SCAN run on Co2GaGe (space group Fm-3m, #225), +2.25% strain applied along the [111] axis finished: magnetic moment per atom = 0.36 μB per atom
LDA run on TiIr2B4 (space group Immm, #71), cell parameters taken from TiCo2B4 finished: average DOS within approximately ±0.2 eV of the Fermi level = 0.402 states/eV per atom
PBEsol run on TaNbCo4 (space group F-43m) finished: ΔH_f = -0.23 eV atom⁻¹
MACE-MPA-0 (machine-learned potential) run on Sc3HfAg4 (space group P4/mmm, #123) finished: ΔH_f = -0.19 eV atom⁻¹
PBEsol run on Fe7TlN2 (space group P4/mmm, #123) finished: crystallographic density D_x = 9.595 g cm⁻³, average nearest-neighbor distance ⟨d_NN⟩ = 2.025 Å, cell parameter a = 3.811 Å, c-axis lattice parameter = 7.428 Å, average distance from the Tl site to its 12 nearest neighbors = 2.767 Å
r2SCAN run on LiTiRhGe (space group F-43m, #216) finished: ν_H = 0.291, longitudinal sound speed in the polycrystalline material = 6.049 km s⁻¹, S-wave velocity of the polycrystalline material = 3.287 km s⁻¹, Debye temperature Θ_D from the average sound velocity = 456.5 K
PBEsol run on AgZrBi2Te4 (space group P2/m, #10), pressure: 2 GPa finished: cell parameter a = 8.145 Å, lattice constant b = 3.714 Å, c-axis lattice parameter = 7.374 Å, crystallographic density D_x = 8.544 g cm⁻³, average nearest-neighbor distance ⟨d_NN⟩ = 2.913 Å, average distance from the Zr site to its 6 nearest neighbors = 2.898 Å
PBEsol run on Li2NbVS4 (space group P-6m2) finished: calculated smallest direct gap = 0.624 eV
TASK run on C6H10INO2 (space group P-1, #2), pressure: 8 GPa finished: calculated smallest direct gap = 4.566 eV
MACE-MPA-0+D3(BJ) (machine-learned potential) run on LiBiO2 (space group P21/m, #11) finished: average volume per atom = 15.0 Å³ per atom [observed: LiBiO2 (Ibam): volume = 14.51 Å³/atom (diffraction)]
PBEsol run on CuSbAs2 (space group I-42d, #122), -3% isotropic strain within the (001) plane finished: average volume per atom = 23.3 Å³ per atom
HSE06 run on CsRbZnFeH6 (space group P3m1, #156) finished: crystallographic density D_x = 3.825 g cm⁻³, average nearest-neighbor distance ⟨d_NN⟩ = 1.937 Å, cell parameter a = 6.119 Å, c-axis lattice parameter = 4.628 Å, average distance from the Zn site to its 6 nearest neighbors = 1.934 Å
PBEsol run on Al4N2PAs (space group R3m), +1.2% biaxial strain in the (11-20) plane finished: calculated energy gap = 0.00 eV
PBEsol run on beta-MoSi2 (space group P6222), -3% uniaxial strain along [0001] (remark: doubtful: the gap is so narrow that the bands may be crossed or inverted) finished: calculated smallest direct gap = 0.417 eV
PBEsol run on Fe2Rh8Zn2SnPb3 (space group I4/mmm, #139) finished: cell parameter a = 5.942 Å, c-axis lattice parameter = 13.83 Å, crystallographic density D_x = 12.28 g cm⁻³, average nearest-neighbor distance ⟨d_NN⟩ = 2.703 Å, shortest Pb–neighbor distance in the first coordination shell = 2.728 Å, longest Pb bond length in the first coordination shell = 2.971 Å
evGW@r2SCAN run on carbon dioxide-III finished: calculated smallest direct gap = 12.15 eV